[GGA-PBEsol] AuGaLi2 (F-43m): ρ_calc = 8.063 g cm⁻³, avg. NN distance r_NN = 2.657 angstrom, a-axis length = 6.137 angstrom, ⟨d⟩ from the Au site to its 8 NNs = 2.657 angstrom [experiment: a = 6.188 Å]
[PBE+D3] berndtite (S2Sn) (P-3m1), biaxial ε_∥ = +0.8%, (0001) plane: ΔE vs. the undeformed cell = 1.224 meV/atom, average in-plane normal stress (+ tensile, − compressive) = 1.017 GPa
[GGA-PBE] HfZrC2 (P4/mmm): D(E) averaged from about 0.2 eV below to about 0.2 eV above E_F = 0.140 states/eV per atom
[PET-MAD-S 1.6 (machine-learned potential)] GaB2P3 (I-4m2) (remark: without LO-TO splitting): top zone-centre optical mode = 739 1/cm
[PET-MAD-S 1.6 (machine-learned potential)] GaN2Y (P-4m2): compression modulus = 140 GPa
[PET-OMat-S (machine-learned potential)] CdSSe2Zn2 (I-4m2): elastic modulus C44 = 31.56 GPa, ν_H = 0.309, aggregate compressional wave velocity V_P = 4.179 km/s, transverse sound velocity v_t of the polycrystalline aggregate = 2.195 km/s, Θ_D (elastic) = 252.2 K
[LDA] GeSiTi (Fdd2): D(E) averaged from about 0.2 eV below to about 0.2 eV above E_F = 0.373 states/eV per atom
[GGA-PBEsol] Ca2N (R-3m) (remark: without LO-TO splitting): top zone-centre optical mode = 408 1/cm
[HSE03] AlInN3Sc (P3m1), +3% [0001] uniaxial strain: calculated lowest direct bandgap = 3.070 eV
[LDA] CInTi2 (P6_3/mmc): cell volume per atom = 14.3 Å3/atom
[RPBE] tetragonal H2Ti: ρλ figure of merit for basal-plane transport = 15.95 10⁻¹⁶ Ω m², (ρλ)_c = 14.37 10⁻¹⁶ Ω m²
[GGA-PBE] rock-salt LaSe, biaxial ε_∥ = +1.5%, (001) plane: cell volume per atom = 29.2 Å3/atom [experiment: unstrained LaSe (Fm-3m): volume = 27.60 Å³/atom (diffraction)]
[GGA-PBEsol] Cu3Au-type Cu3Pt, biaxial ε_∥ = +0.75%, (111) plane (remark: doubtful): phonon-limited in-plane resistivity ρ_ab at 300 K = 3.494 μΩ·cm, c-axis electron-phonon resistivity at 300 K = 3.239 μΩ·cm, λ_e-ph = 0.121, mean free path of electrons at 300 K = 28.50 nm [experiment: unstrained Cu3Pt (Pm-3m): resistivity = 2.7 μΩ cm (298 K, ordered, phonon part only); unstrained Cu3Pt (ordered L1_2, Pm-3m): resistivity = 2.7 μΩ cm (298 K, phonon part only, residual resistivity subtracted)]
[LDA] KLaS2 (R-3m), biaxial ε_∥ = +1.5%, (0001) plane: lowest optical-branch frequency at the BZ center (negative for an imaginary mode) = 101.9 1/cm
[GGA-PBEsol] AlB2-type B2Y: E_form = -0.63 eV/atom
[PBE+D3(BJ)] antifluorite Rb2S (Fm-3m), biaxial ε_∥ = +0.8%, (001) plane: electron band mass = 0.34 m_0
[GGA-PBEsol] zinc-blende GaSb (F-43m), at 3 GPa: elastic modulus C44 = 42.69 GPa, ν_H = 0.287, aggregate compressional wave velocity V_P = 4.344 km/s, transverse sound velocity v_t of the polycrystalline aggregate = 2.373 km/s, Θ_D (elastic) = 262.2 K [experiment: GaSb (F-43m) at ambient pressure: C44 = 43.16 GPa (single crystal, 298 K), Poisson's ratio = 0.248 (isotropic average of measured elastic constants), longitudinal speed of sound = 4.3 km/s, transverse speed of sound = 2.52 km/s, Debye temperature = 266 K]
[GGA-PBEsol] ordered Cd0.5Zn0.5S (P-4m2), biaxial ε_∥ = +2.4%, (001) plane: ε_zz (z normal to the (001) plane) = -3.256 %
[GGA-PBEsol] rock-salt NaCl (Fm-3m): electron band mass = 0.39 m_0
[GGA-PBEsol] ZrSnS4 (I-4): a-axis length = 5.644 angstrom, c-axis length = 10.50 angstrom, ρ_calc = 3.359 g cm⁻³, avg. NN distance r_NN = 2.409 angstrom
[LDA] C3Ta2Zr (I4/mmm), fixed Hf2ZrC3 cell: D(E) averaged from about 0.2 eV below to about 0.2 eV above E_F = 0.320 states/eV per atom
[r²SCAN] CsCl-type CaPd (Pm-3m): elastic modulus C44 = 26.98 GPa, intraband plasma frequency ω_p (isotropic average) = 4.814 eV, direction-averaged resistivity scaling figure of merit (ρ_0λ) = 17.11 10⁻¹⁶ Ω m², ν_H = 0.341, aggregate compressional wave velocity V_P = 3.990 km/s, transverse sound velocity v_t of the polycrystalline aggregate = 1.961 km/s
[GGA-PBEsol] ordered Ba0.5Sr0.5F2 (P4/mmm): ρ_calc = 4.742 g cm⁻³, avg. NN distance r_NN = 2.547 angstrom, mean separation ⟨d⟩ between strontium and its 8 closest neighbors = 2.531 angstrom, mean separation ⟨d⟩ between barium and its 8 closest neighbors = 2.625 angstrom
[PBE+D3] Na3As-type Na3P: calculated bandgap energy = 0.55 eV